DFT results

With RS-DDH, we obtain for Al$_{2}$GaP$_{3}$ in Imm2, No. 44 (+3% biaxial strain in the (001) plane) a calculated VBM–CBM gap of 1.88 eV.
Calculations on NaHSe in P21/m with HSE06 hybrid DFT yield a calculated VBM–CBM gap of 3.52 eV.
With WC, we obtain for GaAl2As2Sb in I-4m2 (+1.5% uniaxial strain along [100]) a calculated VBM–CBM gap of 0.79 eV.
Calculations on C2Br4S2 in P21/c with HSE06+D3(BJ) yield a calculated VBM–CBM gap of 3.67 eV.
Calculations on Heusler GaMnCo$_{2}$ (+0.8% uniaxial strain along [110]) with HSE06 hybrid DFT yield a calculated VBM–CBM gap of 0.00 eV. Measurements on unstrained GaMnCo2 (Fm-3m) find a band gap of 0 eV (a metal, no gap).
Calculations on PdSn$_{2}$TeS$_{4}$Se in P1, No. 1 with r2SCAN meta-GGA yield a calculated VBM–CBM gap of 0.67 eV.
Calculations on Mg$_{6}$SiSn in Amm2, No. 38 with HISS yield a calculated VBM–CBM gap of 0.00 eV.
With DFT (PBEsol), we obtain for brownmillerite In$_{2}$Sr$_{2}$O$_{5}$ in Ima2, No. 46 (+1.6% uniaxial strain along [100], other dimensions held) a calculated VBM–CBM gap of 0.94 eV.